Compound; Space group; Case; Method; Remark; Result; experiment
trigonal InGa7Se5S3; P3m1; -; r2SCAN+D3(BJ); -; energy of formation -0.71 eV per atom; -
cubic Fe8Co4SiGe3; P-43m; -; DFT (r2SCAN); -; volume 11.4 Å³ per atom; -
InSbSe2; P4/mmm; -; revTPSS; -; calculated band gap 0.00 eV; -
rhombohedral ordered In0.6Al0.4P; R3m; -1% (11-20) biaxial strain; PET-OMat-S (machine-learned potential); -; "energy relative to the unstrained cell 1.981 meV/atom; mean in-plane stress, positive in tension -1.352 GPa"; -
monoclinic mercury(I) sulfate; P2/c; -; rev-vdW-DF2; -; hole mass (harmonic mean over directions) 0.498 m_e; -
tetragonal Ta4Ir5P5; I-4; under 6 GPa; GLLB-SC; -; calculated band gap 1.55 eV; -
tetragonal AgSc4AlSe8; P-42m; -1.2% [100] uniaxial strain; DFT (LDA); -; calculated smallest direct gap 1.624 eV; -
orthorhombic Zn2CuGaSe4; Pmm2; -; DFT (r2SCAN); -; "reflectance at 589 nm 26.89 %; refractive index at 589 nm 3.079; extinction coefficient at 589 nm 0.454; refractive index at 193 nm 2.229; extinction coefficient at 193 nm 2.373"; -
monoclinic iron(III) iodide; C2/m; -; optB86b-vdW; -; largest spin moment on one atom 3.457 μB; -
monoclinic BaIn2O4; P21/m; ε_biax = +1.6% in the (100) plane, all other strains zero; hybrid DFT (HSE06); -; calculated smallest direct gap 3.585 eV; unstrained BaIn2O4 (monoclinic, P21/c): band gap 2.8 eV (powder, diffuse reflectance)
triclinic C10HgMn2O10; P-1; under 4.5 GPa; hybrid DFT (HSE06); -; calculated smallest direct gap 3.947 eV; -
Ne; Im-3m; -; G0W0+BSE; -; "binding energy of the lowest direct exciton 3.996 eV; energy of the lowest bright exciton 15.62 eV; refractive index at 589 nm with excitons 1.127"; Ne (solid): exciton binding energy 4.22 eV (n=1 bulk exciton, J=3/2, gap minus n=1 energy)
Zr8Fe2InGa5; I4/mmm; -; PET-OMat-S (machine-learned potential); doubtful: it relaxed to a cell whose proportions differ from the given one's by over 8%; bulk modulus 102 GPa; -
TiAl2; I41/amd; -; DFT-PBEsol; -; volume 15.6 Å³ per atom; TiAl2 (Cmmm): volume 16.09 Å³/atom (diffraction)
tetragonal CClN; P4/nmm; -; r2SCAN+D3(BJ); -; energy of formation 0.29 eV per atom; -
CO2; Pbcn; -; HSE06+D3; -; mean electron mass 0.71 electron masses; -
rhombohedral CdAlAsTe; R3m; -; DFT-PBEsol; -; mean electron mass 0.06 electron masses; -
trigonal Zr2PdAg3Al2; P3m1; -; hybrid DFT (HSE06); -; energy of formation -0.35 eV per atom; -
hexagonal Nb4HgC2As; P-6m2; -; DFT (r2SCAN); -; energy of formation -0.62 eV per atom; -
hexagonal Ti4AlC2Te; P-6m2; -; AM05; -; density of states within about 0.2 eV of the Fermi level 0.316 states/eV per atom; -
GdFeO3-type SRO; -; -; DFT (r2SCAN); -; density of states within about 0.4 eV of the Fermi level 0.836 states/eV per atom; -
hexagonal Ca3Hg3As2Sb; P-62m; -; DFT (r2SCAN); -; energy of formation -0.70 eV per atom; -
monoclinic Ga3Al2N4Sb; Cm; ε_biax = +3% in the (001) plane, all other strains zero; DFT-PBEsol; -; "mean distance to the nearest neighbour 2.044 Å; shortest distance from N to its first shell of neighbours 1.969 Å; longest distance from N to its first shell of neighbours 2.115 Å"; -
hexagonal Nb3Ir3Ge2Si; P-62m; -; optB88-vdW; doubtful: it includes the strain energy of another functional's geometry; energy of formation -0.47 eV per atom; -